AlNbSb₂Cl₂ in P2/m by PBE+D3(BJ) -> density 5.199 g/cc, ⟨dNN⟩ 2.630 Å, lattice parameter a 6.436 Å, length of lattice vector b 3.095 Å, unit cell dimension c 6.990 Å, β (conventional cell) 95.11 deg
strontium iron oxide (Sr₃Fe₂O₅) in Immm, +1% biaxial strain in the (001) plane, other dimensions held by PBEsol -> near-Fermi-level density of states (DOS, window half-width ≈ 0.2 eV) 0.510 states/eV per atom, spin polarization near EF -71.58 %, largest atomic spin magnetic moment 2.144 μ_B, average in-plane normal stress (+ tensile, − compressive) 2.571 GPa; vs expt.: unstrained Sr3Fe2O5 (Immm): ordered moment 2.76 μB (for Fe, 1.4 K, neutron powder diffraction)
NbRh in Pmma, +2% uniaxial strain along [010], other dimensions held by PBEsol -> near-Fermi-level density of states (DOS, window half-width ≈ 0.2 eV) 1.066 states/eV per atom, average Fermi velocity 3.850 10⁵ m/s, strain energy Es 6.582 meV/atom, tension-positive uniaxial stress 7.085 GPa
B1 HfN by LDA -> elastic constant C44 127.1 GPa, Hill-averaged Poisson ratio 0.259, isotropic aggregate VP 6.167 km s⁻¹, speed of sound (shear waves, polycrystal) 3.515 km s⁻¹, Debye characteristic temperature from elastic data 521.0 K; vs expt.: C44 150 GPa (295 K, neutron scattering), Poisson's ratio 0.28 (sound velocity), Debye temperature 421 K (calorimetric)
Ge₂MoCrTe₆, nanosheet by PBEsol -> net magnetization 0.6 Bohr magnetons per atom
hcp Y in P63/mmc by r2SCAN -> softest optical mode frequency at q = 0 (negative if unstable) 84.74 cm-1
Eu₄OCl₆ in P6₃mc by PBE+U -> net magnetization 2.5 Bohr magnetons per atom
InAlSb2 in P-4m2, -2.25% biaxial strain in the (001) plane by PBE -> strain energy Es 7.143 meV/atom, average in-plane normal stress (+ tensile, − compressive) -1.587 GPa
zinc blende ZnS, -1% uniaxial strain along [111] by PW91 -> strain energy Es 0.601 meV/atom, tension-positive uniaxial stress -1.002 GPa
Cr₂CoGa intermetallic in Fm-3m by PBE (remark: doubtful) -> near-Fermi-level density of states (DOS, window half-width ≈ 0.2 eV) 1.130 states/eV per atom, average Fermi velocity 1.860 10⁵ m/s, largest atomic spin magnetic moment 2.215 μ_B
cadmium magnesium zinc telluride (Cd₄Mg₃ZnTe₈) in I-4m2, at 1 GPa by PBE -> effective mass of electrons 0.11 m_e
YGa₃ intermetallic in Pm-3m by PET-OMat-S (machine-learned potential) -> volume per atom 20 Å3/atom